Simulation summary

Q: What does DFT (r2SCAN) give for Mg2CoRhO6 [R3]?
A: The ΔH_f is -1.73 eV atom⁻¹.

Q: What does HSE06+D3 give for TeOBr2 [Imm2]?
A: The ΔH_f is -0.42 eV atom⁻¹.

Q: What does DFT (r2SCAN) give for La2YC2 [P-3m1]?
A: The ΔH_f is -0.33 eV atom⁻¹.

Task: estimate the DFT (r2SCAN) result for Rh6Sn5Bi [P-6].
Answer: ΔH_f -0.40 eV atom⁻¹

Q: What does DFT (r2SCAN) give for BeSiP2 [Pmc21]?
A: The ΔH_f is -0.44 eV atom⁻¹.

Task: estimate the DFT (r2SCAN) result for Al2TiO5 (aluminum titanate) [C2/c].
Answer: ΔH_f -3.28 eV atom⁻¹
Experiment gives Al2TiO5 (Cmcm) a formation enthalpy of -2625.5 kJ/mol (298 K).

Task: estimate the r2SCANh result for BaPbTi2O6 [Amm2].
Answer: ΔH_f -2.99 eV atom⁻¹

Task: estimate the r2SCANh result for MgWO4 (magnesium tungstate) [C2].
Answer: ΔH_f -2.60 eV atom⁻¹
As measured, MgWO4 (monoclinic, P2/c) has a formation enthalpy of -1533.9 kJ/mol (298 K).

Task: estimate the DFT (r2SCAN) result for Zr2BeBN [P6_3/mmc].
Answer: ΔH_f -1.20 eV atom⁻¹

Task: estimate the r2SCAN+rVV10 result for wurtzite BP [P63mc].
Answer: ΔH_f -0.48 eV atom⁻¹
In the lab, BP (F-43m) shows a formation enthalpy of -115 kJ/mol (give or take 0.024, from β-rhombohedral boron and white phosphorus, at 298 K, by fluorine combustion calorimetry).

Task: estimate the DFT (r2SCAN) result for α-Zr5Si4.
Answer: ΔH_f -0.95 eV atom⁻¹
In the lab, it shows a formation enthalpy of -195.3 kcal/mol (298 K).

Q: What does DFT (r2SCAN) give for Ta2CN [P-6m2]?
A: The ΔH_f is -0.82 eV atom⁻¹.

Task: estimate the hybrid DFT (HSE06) result for Ca2PtH2 [P-3m1].
Answer: ΔH_f -0.57 eV atom⁻¹

Q: What does r2SCAN+D4 give for HgSe (mercury selenide) [P4_2/mnm]?
A: The ΔH_f is -0.20 eV atom⁻¹.
Measurements on HgSe (α, F-43m) find a formation enthalpy of -60 kJ/mol (298.15 K, third-law evaluation, gas flow vapour pressure).

Task: estimate the DFT (r2SCAN) result for GdFeNi2 [P6_3/mmc].
Answer: ΔH_f -0.24 eV atom⁻¹

Task: estimate the DFT (r2SCAN) result for LiVRuSi [P4/nmm].
Answer: ΔH_f -0.40 eV atom⁻¹